First-principles data

Within DFT-HSE06, KTaO3 [Pm-3m] (+3.6% shear strain between [110] and [001]) is found to have a computed electronic band gap of 3.44 eV. As measured, unstrained KTaO3 (Pm-3m) has a band gap of 3.5 eV (powder, diffuse reflectance).
Within OFR2, AgNi₂VS₄ [P4̄2m] (-1.2% uniaxial deformation along [110]) is found to have a computed electronic band gap of 0.00 eV.
Within DD-RSH-CAM, Mg3HfTi2N6 [C2/m] is found to have a computed electronic band gap of 1.82 eV.
Within r2SCAN+rVV10, TiSnPtSe₆ [P312] (P = 1.5 GPa) (remark: doubtful: the gap is so narrow that the bands may be crossed or inverted) is found to have a computed electronic band gap of 0.14 eV.
K₄SeSO₆ [P3m1] ((0001) plane strained biaxially by -3%, remaining dimensions unchanged) was studied in DFT-r2SCAN, where its computed electronic band gap equals 4.86 eV.
SnGeSi6 [Pm] was studied in r2SCAN50+SOC (remark: doubtful), where its computed electronic band gap equals 2.30 eV.
Within HSE12s+SOC, Sn4S2SeTe [Cm] is found to have a computed electronic band gap of 0.00 eV.
chalcopyrite MgSiP₂ [I4̄2d] was studied in PBEsol+D3(BJ), where its computed electronic band gap equals 1.03 eV. Measurements on it find a band gap of 2.34 eV (chalcopyrite, UV-vis-NIR transmittance).
K₂PtS₂ [Cmc2₁] (P = 3 GPa) was studied in GW (G0W0@PBE), where its computed electronic band gap equals 2.64 eV.
Sr₄PbS₅ [I4/mmm] (in the Sr₄CaS₅ lattice) was studied in WC, where its computed electronic band gap equals 1.33 eV.
SrCuP [P6₃/mmc] (in the BaCuP lattice) was studied in r2SCAN-L, where its computed electronic band gap equals 0.00 eV.
Within MN15, LiCd₂AlSe₄ [I4̄2m] is found to have a computed electronic band gap of 3.82 eV.
Within SG4, Mg₃N₂ [P6₃/mmc] ((0001) plane strained biaxially by -2.25%, remaining dimensions unchanged) is found to have a computed electronic band gap of 1.39 eV. As measured, unstrained Mg3N2 (Ia-3) has a band gap of 2.8 eV.
Within MGGAC, Hf₂CuRh [P4/mmm] is found to have a computed electronic band gap of 0.00 eV.
Within DFT-HSE06, SrRhSn [P4/nmm] (+2% uniaxial deformation along [110]) is found to have a computed electronic band gap of 0.00 eV.
B2 KH ((001) plane strained biaxially by +2.4%, remaining dimensions unchanged) was studied in DFT-PBEsol, where its computed electronic band gap equals 1.95 eV.
Within DFT-HSE06, Cu2InAlSe2S2 [P1] is found to have a computed electronic band gap of 1.77 eV.
Within r2SCAN+D4, Ga₄SbAsBi₂ [I4̄] is found to have a computed electronic band gap of 0.00 eV.
Within HSE12s, Sc3SiO [Pm-3m] is found to have a computed electronic band gap of 0.00 eV.
Within HSE06+D3(BJ), Ga₅Al₃TeSe₇ [P3m1] (-1.5% (0001) biaxial strain) is found to have a computed electronic band gap of 0.75 eV.
chalcopyrite BeSiN2 [I-42d] (+1% biaxial strain in the (110) plane) was studied in r2SCANh, where its computed electronic band gap equals 4.93 eV.
Within optB88-vdW, Mg3Y2La [P4/mmm] (on the lattice of Mg3Y2Sc) is found to have a computed electronic band gap of 0.00 eV.
Within DFT-HSE06, Pb₇Ge₄Si [P3m1] (in the Sn₇Ge₄Si lattice) is found to have a computed electronic band gap of 0.00 eV.
Cs2Se [Fm-3m] (on the lattice of Cs2S) was studied in DFT-HSE06, where its computed electronic band gap equals 2.85 eV.
Within r2SCAN0, ZnCdSn2P2As2 [C2] (+2% uniaxial strain along [001]) is found to have a computed electronic band gap of 1.61 eV.
TePBr [P3m1] was studied in PBE0, where its computed electronic band gap equals 1.95 eV.
Nb2WMo [Fm-3m] was studied in DFT-HSE06, where its computed electronic band gap equals 0.00 eV.
Within DFT-HSE06, BaSrSbF [P4/nmm] (in the BaSrBiF lattice) is found to have a computed electronic band gap of 1.46 eV.
Within AK13, NaCaLuH₆ [P6̄] (-1.5% (0001) biaxial strain) is found to have a computed electronic band gap of 4.96 eV.
TaCoIr₂ [I4̄m2] was studied in rMS-RPBEl, where its computed electronic band gap equals 0.00 eV.
Within HSE06+D3(BJ), TeOBr₂ [Pca2₁] (remark: doubtful: it relaxed to a cell whose proportions differ from the given one's by over 8%) is found to have a computed electronic band gap of 3.14 eV.
Within PBEsol+DMFT, MnGa [P213] (on the lattice of MnSi) is found to have a computed electronic band gap of 0.00 eV.